{"compound": "ordered AlSb0.25As0.75", "space_group": "P-43m", "method": "PET-OMAD-S+D3(BJ) (machine-learned potential)", "bulk modulus [GPa]": 67}
{"compound": "sodium lanthanum titanate", "space_group": "Pmm2", "method": "MACE-MPA-0 (machine-learned potential)", "bulk modulus [GPa]": 144}
{"compound": "B1 niobium carbide", "method": "PBEsol", "bulk modulus [GPa]": 322, "experimental value": "bulk modulus = 300 GPa (ultrasonic)"}
{"compound": "TiTaAg2", "space_group": "P4/mmm", "method": "PET-OMat-S (machine-learned potential)", "bulk modulus [GPa]": 125}
{"compound": "HfZrGe2O8", "space_group": "Pm", "method": "MACE-MPA-0 (machine-learned potential)", "bulk modulus [GPa]": 195}
{"compound": "α-germanium telluride", "method": "LDA", "bulk modulus [GPa]": 49, "experimental value": "bulk modulus = 35 GPa (synchrotron powder XRD in a diamond anvil cell)"}
{"compound": "Zn2Hg2S3Se", "space_group": "R3m", "method": "Stillinger-Weber (force field)", "bulk modulus [GPa]": 78}
{"compound": "ordered Bi2Se1.5Te1.5", "space_group": "P2/m", "method": "PET-OMAD-S+D3(BJ) (machine-learned potential)", "bulk modulus [GPa]": 44}
{"compound": "Cu2AlGaO4", "space_group": "P-3m1", "method": "PBEsol", "bulk modulus [GPa]": 174}
{"compound": "Y3AlN4", "space_group": "P3m1", "method": "PBEsol", "bulk modulus [GPa]": 120}
{"compound": "ordered Sn0.125Ge0.875", "space_group": "P-43m", "method": "PBE", "bulk modulus [GPa]": 55}
{"compound": "Ba2TiPbO6", "space_group": "Fm-3m", "method": "MACE-MPA-0+D3(BJ) (machine-learned potential)", "bulk modulus [GPa]": 136}
{"compound": "BaLi2Se2", "space_group": "I4/mmm", "method": "PET-OMat-S (machine-learned potential)", "bulk modulus [GPa]": 37}
{"compound": "Cu", "space_group": "Fm-3m", "method": "EAM (force field)", "bulk modulus [GPa]": 138, "experimental value": "bulk modulus = 136.2 GPa (fcc, 300 K, electromagnetic acoustic resonance)"}
{"compound": "B2 nickel monoaluminide", "method": "PBE", "bulk modulus [GPa]": 159, "experimental value": "bulk modulus = 166 GPa"}
{"compound": "Pr2TiCoO6", "space_group": "Fm-3m", "method": "SevenNet-l3i5 (machine-learned potential)", "bulk modulus [GPa]": 137}
{"compound": "zinc-blende ZnSe", "method": "PBEsol", "bulk modulus [GPa]": 65, "experimental value": "bulk modulus = 61.8 GPa"}
{"compound": "ordered Sn0.2Ge0.1Si0.7", "space_group": "R3m", "method": "PET-OMAD-S (machine-learned potential)", "bulk modulus [GPa]": 71}
{"compound": "Li2PtO2", "space_group": "Immm", "system": "at the lattice parameters of Li2NiO2", "method": "PBEsol", "bulk modulus [GPa]": 158}
{"compound": "InScAl2N4", "space_group": "Cm", "method": "PET-OMAD-S (machine-learned potential)", "bulk modulus [GPa]": 159}
{"compound": "MgZnGe2O6", "space_group": "R3", "method": "SevenNet-l3i5 (machine-learned potential)", "bulk modulus [GPa]": 161}
{"compound": "Y2InN3", "space_group": "P-3m1", "system": "at the lattice parameters of Sc2InN3", "method": "PET-OMat-S (machine-learned potential)", "bulk modulus [GPa]": 299}
{"compound": "antifluorite sodium oxide", "method": "PBE", "bulk modulus [GPa]": 45, "experimental value": "bulk modulus = 55.6 GPa (synchrotron powder X-ray diffraction in a diamond anvil cell)"}
{"compound": "Li2IrReO6", "space_group": "R3", "method": "SevenNet-0 (machine-learned potential)", "bulk modulus [GPa]": 131}
{"compound": "Ba2SnZrO6", "space_group": "P4/mmm", "method": "PBE", "bulk modulus [GPa]": 136}
{"compound": "Ag2PbAsI", "space_group": "P3m1", "method": "PBEsol", "bulk modulus [GPa]": 40}
{"compound": "Ru2CoNiAl4", "space_group": "R-3m", "method": "PET-OMat-S (machine-learned potential)", "bulk modulus [GPa]": 185}
{"compound": "GaP", "space_group": "R-3m", "method": "CHGNet 0.3.0 (machine-learned potential)", "bulk modulus [GPa]": 59, "experimental value": "GaP (F-43m): bulk modulus = 88.7 GPa"}
{"compound": "rock-salt gallium nitride", "space_group": "Fm-3m", "method": "LDA", "bulk modulus [GPa]": 270, "experimental value": "bulk modulus = 208 GPa (rock salt, high-pressure phase, bulk sample, high-pressure X-ray diffraction)"}
{"compound": "rock-salt tin telluride", "space_group": "Fm-3m", "method": "r²SCAN", "bulk modulus [GPa]": 44, "experimental value": "bulk modulus = 42 GPa (NaCl type, mean cation polyhedral modulus, equals crystal's by symmetry)"}
{"compound": "Ni", "space_group": "Fm-3m", "method": "LDA", "bulk modulus [GPa]": 251, "experimental value": "bulk modulus = 186 GPa"}
{"compound": "CdZnSn2O6", "space_group": "R3", "system": "R3-type order, 54% pairs of dissimilar atoms", "method": "MACE-MPA-0 (machine-learned potential)", "bulk modulus [GPa]": 119}